* AmO₂ in #225, biaxial ε_∥ = +1.5%, (001) plane: PBEsol net magnetization 1.7 μB/atom
* Ag₂ZnSiS₄ in #7: r²SCANh calculated band gap 2.9 eV [lab value: band gap = 3.28 eV (monoclinic, direct)]
* SrTeSe2 in P4mm: HSEsol calculated band gap 0.0 eV
* MoO2 in Pbcn: BLYP (remark: doubtful: it includes the strain energy of another functional's geometry) relative total energy (Pa3̄ phase taken as zero) -221.3 meV/atom
* SrGa₂O₄ in #62: r²SCAN D_calc 6.242 g/cm3, ⟨d_NN⟩ 2.071 angstrom, lattice parameter a 9.410 angstrom, b-axis lattice constant 3.036 angstrom, lattice parameter c 10.84 angstrom, ⟨d⟩ from the Sr site to its 8 NNs 2.539 angstrom
* TiCo₄Pt in #216, biaxial ε_∥ = -0.5%, (111) plane: PBEsol lattice parameter a 6.570 angstrom, D_calc 11.21 g/cm3, ⟨d_NN⟩ 2.445 angstrom, minimum first-shell distance around Co 2.306 angstrom, first-shell Co bond distance (max.) 2.342 angstrom, ε_⊥ (normal to the (111) plane) 0.480 %
* TaPb₂ in #70, uniaxial strain ∥ [010]: +3%: vdW-DF2 DOS within ~0.4 eV of E_F 0.572 states/eV per atom
* PtNi₄Al₅ in #83, biaxial ε_∥ = -2%, (001) plane: EAM (force field) (remark: doubtful: it relaxed to a cell whose proportions differ from the given one's by over 8%) V/N 14 Å3/atom
* defect chalcopyrite MnGa₂Se₄, ↑↑ spin arrangement: SOGGA net magnetization 0.7 μB/atom
* La₄CoPdN₄ in #65: LDA net magnetization 0.1 μB/atom
* Cs₂Rb₂HgSb₂ in #166, biaxial ε_∥ = +1%, (0001) plane: RS-DDH calculated minimum direct energy gap 1.731 eV
* Pb3CdSe2Te2 in R-3m, on the lattice of Pb3ZnSe2Te2: r²SCAN average electron effective mass 0.16 m0
* Pd₈Te in #139: LDA DOS within ~0.2 eV of E_F 1.093 states/eV per atom
* C₅H₁₂Cl₂N₄OZn in #2, at 1.5 GPa: mTASK (remark: doubtful) average electron effective mass 4.90 m0
* Mg2YSbO6 in R3, +1.2% shear strain between [0001] and [1-100]: TASK average electron effective mass 0.62 m0
* Mg₄SnSiO₈ in #156, uniaxial strain ∥ [11̄00]: +1%: HSE03 calculated minimum direct energy gap 4.499 eV
* Cu₂ZrS₃ in #11: rVV10 average electron effective mass 0.73 m0
* Rb₂I₃BrF₂ in #107, at the lattice parameters of Cs₂I₃BrF₂: r²SCAN C11 7.48 GPa, C12 7.62 GPa, C13 2.29 GPa, C33 45.87 GPa, C44 -1.64 GPa
* Ni2AuSn4 in R-3m, at 4 GPa: r²SCAN V/N 19 Å3/atom
* HfGeO₄ in #115: r²SCAN average electron effective mass 0.29 m0
* UAsTe in #139: PBEsol lattice parameter a 4.098 angstrom, lattice parameter c 16.84 angstrom, D_calc 10.35 g/cm3, ⟨d_NN⟩ 2.945 angstrom [lab value: a = 4.15, c = 17.27 Å (diffraction), density = 9.836 g/cm³ (UGeTe type, X-ray diffraction)]
* MgZnSn in #194, at the lattice parameters of MgZnGe: r²SCAN+SOC DOS within ~0.2 eV of E_F 0.186 states/eV per atom
* L12 TiCo3 in Pm-3m, -3% biaxial strain in the (110) plane: LDA V/N 10 Å3/atom [lab value: unstrained TiCo3 (Pm-3m): volume = 11.38 Å³/atom (diffraction)]
* Pb6Cd4Se4TeS5 in Pm, -1.5% uniaxial strain along [100]: PBEsol V/N 25 Å3/atom
* PdTe in #216: r²SCAN DOS within ~0.2 eV of E_F 0.796 states/eV per atom, Fermi velocity averaged over the Fermi surface 7.558 10⁵ m/s, polycrystalline shear modulus in the Voigt-Reuss-Hill approximation 2.52 GPa, E_Hill 7.47 GPa, relative total energy (P63/mmc phase taken as zero) 189.5 meV/atom, Poisson's ratio from the Hill-averaged bulk and shear moduli 0.484
* SrCuTeF in P4/nmm: PBEsol lowest Γ-point phonon frequency excluding acoustic modes (imaginary reported as negative) 14.87 1/cm, mean electronic dielectric constant ε_∞ 6.984, polarization-averaged long-wavelength refractive index 2.643
* BiSF in #186, at the lattice parameters of BiSeF: optB88-vdW calculated band gap 1.6 eV
* Be2Si2P3Sb in C2: PBEsol (remark: without LO-TO splitting) top zone-centre optical mode 592 1/cm
* CdSnS in #156: TASK DOS within ~0.2 eV of E_F 0.286 states/eV per atom, Fermi velocity averaged over the Fermi surface 7.555 10⁵ m/s
* Mn₅Al₂ in #166: r²SCAN calculated band gap 0.0 eV
* V₃In in #123, at the lattice parameters of Nb₃In: PBEsol C13 24.87 GPa, C33 83.19 GPa, C44 30.62 GPa, Poisson's ratio from the Hill-averaged bulk and shear moduli 0.173, v_L (polycrystal) 3.696 km/s, aggregate shear-wave velocity V_S 2.325 km/s
* PtNi₃Ge₂ in #99: PET-OMat-S (machine-learned potential) incompressibility 173 GPa